AlGa2InSb4 (No. 160) | vdW-DF3-opt1 | volume: 30.3 Å³ per atom
ZnS (P3m1), +1.6% biaxial strain in the (0001) plane | r2SCAN meta-GGA | volume: 20.0 Å³ per atom; vs expt.: unstrained ZnS (P63mc): volume = 19.81 Å³/atom (diffraction)
CdLiNaO4Ti (No. 82), biaxially strained by -3% in the (001) plane | DFT (PBEsol) | volume: 13.1 Å³ per atom
Nb5Pt3 (Cmmm) | BEEF-vdW | volume: 17.1 Å³ per atom
Cu7Ru (No. 225) | GFN1-xTB (tight binding) | volume: 13.9 Å³ per atom
ClITl2 (No. 6) | optPBE-vdW | volume: 38.1 Å³ per atom
CsFH2Mg (No. 123) | r2SCAN+D3(BJ)-ATM | volume: 14.9 Å³ per atom
Mg4SSe3 (No. 221), -1% axial strain in the [001] direction | r2SCAN meta-GGA | volume: 19.6 Å³ per atom